Calculated properties

Crystal; Space group; Theory; Remark; Result; observed
InPS4; I-4; PET-OMAD-S (machine-learned potential); -; "elastic constant C44 17.79 GPa; Poisson's ratio (Hill average) 0.257; longitudinal speed of sound in a polycrystal 3.286 km/s; transverse speed of sound in a polycrystal 1.879 km/s; elastic Debye temperature 215.6 K"; C44 22.8 GPa (Brillouin scattering)
Ni2SO; P4/mmm; PET-MAD-S 1.6 (machine-learned potential); -; "elastic constant C44 39.71 GPa; Poisson's ratio (Hill average) 0.355; longitudinal speed of sound in a polycrystal 6.124 km/s; transverse speed of sound in a polycrystal 2.901 km/s; elastic Debye temperature 439.0 K"; -
InGa4AlN6; P3m1; SevenNet-l3i5 (machine-learned potential); -; "elastic constant C44 70.90 GPa; Poisson's ratio (Hill average) 0.281; Vickers hardness (empirical estimate) 12.65 GPa; longitudinal speed of sound in a polycrystal 6.932 km/s; transverse speed of sound in a polycrystal 3.829 km/s; elastic Debye temperature 551.4 K"; -
Al3Ti2; R-3m; GGA-PBE; -; "elastic constant C44 66.65 GPa; Poisson's ratio (Hill average) 0.261; longitudinal speed of sound in a polycrystal 6.926 km/s; transverse speed of sound in a polycrystal 3.938 km/s; elastic Debye temperature 507.5 K"; -
YTaO4; I-4m2; MACE-MPA-0+D3(BJ) (machine-learned potential); doubtful: the cell is unstable against strain in DFT; "elastic constant C44 18.86 GPa; Poisson's ratio (Hill average) 0.396; longitudinal speed of sound in a polycrystal 5.845 km/s; transverse speed of sound in a polycrystal 2.429 km/s; elastic Debye temperature 332.0 K"; -
Cd2PI; R-3m; MACE-MPA-0 (machine-learned potential); -; "elastic constant C44 8.88 GPa; Poisson's ratio (Hill average) 0.370; longitudinal speed of sound in a polycrystal 3.238 km/s; transverse speed of sound in a polycrystal 1.470 km/s; elastic Debye temperature 166.2 K"; -
Zn2Ge; Fm-3m; LDA; -; "elastic constant C44 18.18 GPa; Poisson's ratio (Hill average) 0.420; longitudinal speed of sound in a polycrystal 3.786 km/s; transverse speed of sound in a polycrystal 1.409 km/s; elastic Debye temperature 185.7 K"; -
wurtzite GaP; P6_3mc; PET-MAD-S 1.6 (machine-learned potential); -; elastic constant C44 41.61 GPa; -
Na4LiBr5; I4/mmm; PET-MAD-S 1.6 (machine-learned potential); -; elastic constant C44 12.08 GPa; -
Hf2WC3; I4/mmm; PET-OMat-S (machine-learned potential); -; elastic constant C44 156.9 GPa; -
Pt; -; GGA-PBE; -; elastic constant C44 65.57 GPa; C44 76 GPa (fcc)
Ti3CN2; P-3m1; GFN1-xTB (tight binding); -; elastic constant C44 108.3 GPa; -
In2Al4NAs5; P3m1; PET-MAD-S 1.6 (machine-learned potential); -; elastic constant C44 30.26 GPa; -
InGaAlP3; P3m1; GFN1-xTB (tight binding); -; "elastic constant C44 28.58 GPa; Poisson's ratio (Hill average) 0.303; Vickers hardness (empirical estimate) 4.889 GPa; longitudinal speed of sound in a polycrystal 5.602 km/s; transverse speed of sound in a polycrystal 2.980 km/s; elastic Debye temperature 348.0 K"; -
Cd2ZnS2Se; P3m1; PET-OMat-S (machine-learned potential); -; elastic constant C44 17.61 GPa; -
Mg2InAlO5; P63/mmc; MACE-MPA-0 (machine-learned potential); -; "elastic constant C44 51.30 GPa; Poisson's ratio (Hill average) 0.328; longitudinal speed of sound in a polycrystal 7.164 km/s; transverse speed of sound in a polycrystal 3.621 km/s; elastic Debye temperature 532.1 K"; -
CsLiClBr; R3m; WC; -; elastic constant C44 12.69 GPa; -
rock-salt ZrC; -; GGA-PBE; -; "elastic constant C44 155.0 GPa; Poisson's ratio (Hill average) 0.204; longitudinal speed of sound in a polycrystal 8.222 km/s; transverse speed of sound in a polycrystal 5.016 km/s; elastic Debye temperature 701.6 K"; C44 159.3 GPa (rock salt, single crystal), Poisson's ratio 0.2 (single crystal, 298 K), longitudinal speed of sound 8.24 km/s (298 K), Debye temperature 700 K (from elastic constants, per gram-atom basis, average or preferred value)
TaAs; I4_1md; optB88-vdW; -; "elastic constant C44 82.36 GPa; Poisson's ratio (Hill average) 0.278; longitudinal speed of sound in a polycrystal 4.916 km/s; transverse speed of sound in a polycrystal 2.727 km/s; elastic Debye temperature 346.3 K"; -
HfTiS4; P-3m1; PBE+D3(BJ); -; "elastic constant C44 15.09 GPa; Poisson's ratio (Hill average) 0.200"; -
Hg5S3Se2; R3m; Stillinger-Weber (force field); -; elastic constant C44 19.63 GPa; -
In5P3As2; R3m; GFN1-xTB (tight binding); -; "elastic constant C44 15.71 GPa; Poisson's ratio (Hill average) 0.359; Vickers hardness (empirical estimate) 2.871 GPa; longitudinal speed of sound in a polycrystal 4.160 km/s; transverse speed of sound in a polycrystal 1.950 km/s; elastic Debye temperature 217.5 K"; -
Sr2AlVO6; P4/mmm; PET-OMat-S (machine-learned potential); -; "elastic constant C44 120.8 GPa; Poisson's ratio (Hill average) 0.234; longitudinal speed of sound in a polycrystal 7.661 km/s; transverse speed of sound in a polycrystal 4.513 km/s; elastic Debye temperature 661.0 K"; -
wurtzite AlSb; P63mc; PET-OMat-S (machine-learned potential); -; "elastic constant C44 23.97 GPa; Poisson's ratio (Hill average) 0.253; Vickers hardness (empirical estimate) 4.204 GPa; longitudinal speed of sound in a polycrystal 4.540 km/s; transverse speed of sound in a polycrystal 2.611 km/s; elastic Debye temperature 277.1 K"; "AlSb (F-43m): longitudinal speed of sound 4.85 km/s (298 K), transverse speed of sound 2.84 km/s, Debye temperature 292 K; AlSb (sphalerite, F-43m): microindentation hardness 400 kgf/mm², or 3.92 GPa (50 g load); AlSb (zincblende, F-43m): Poisson's ratio 0.33"
Au2Cu2SnSb; I4mm; PET-OMat-S (machine-learned potential); -; "elastic constant C44 28.02 GPa; Poisson's ratio (Hill average) 0.367; longitudinal speed of sound in a polycrystal 3.324 km/s; transverse speed of sound in a polycrystal 1.524 km/s; elastic Debye temperature 191.9 K"; -
LiCrRu2; Fm-3m; GGA-PBEsol; -; "elastic constant C44 91.31 GPa; Poisson's ratio (Hill average) 0.336; longitudinal speed of sound in a polycrystal 6.199 km/s; transverse speed of sound in a polycrystal 3.083 km/s; elastic Debye temperature 449.5 K"; -
ZrSi5N8; R-3m; PET-OMat-S (machine-learned potential); -; "elastic constant C44 178.8 GPa; Poisson's ratio (Hill average) 0.193; longitudinal speed of sound in a polycrystal 10.59 km/s; transverse speed of sound in a polycrystal 6.534 km/s; elastic Debye temperature 1016 K"; -
Pt2NBr; P-4m2; MACE-MPA-0 (machine-learned potential); doubtful: it relaxed to a cell whose proportions differ from the given one's by over 8%; "elastic constant C44 9.79 GPa; Poisson's ratio (Hill average) 0.409"; -
BaSr2O3; P-3m1; rigid-ion Morse (force field); -; "elastic constant C44 52.96 GPa; Poisson's ratio (Hill average) 0.274; longitudinal speed of sound in a polycrystal 4.633 km/s; transverse speed of sound in a polycrystal 2.584 km/s; elastic Debye temperature 325.7 K"; -
stannite Cu2ZnGeSe4; I-42m; GGA-PBEsol; -; "elastic constant C44 40.29 GPa; Poisson's ratio (Hill average) 0.320; longitudinal speed of sound in a polycrystal 4.375 km/s; transverse speed of sound in a polycrystal 2.252 km/s; elastic Debye temperature 270.4 K"; Debye temperature 260 K (polycrystal, from elastic constants, from ultrasonic pulse-echo speeds of sound)
In3GaSe3S; P3m1; PET-MAD-S 1.6+D3(BJ) (machine-learned potential); -; "elastic constant C44 10.03 GPa; Poisson's ratio (Hill average) 0.268"; -
Ga2AlP2As; P3m1; GFN1-xTB (tight binding); -; elastic constant C44 31.04 GPa; -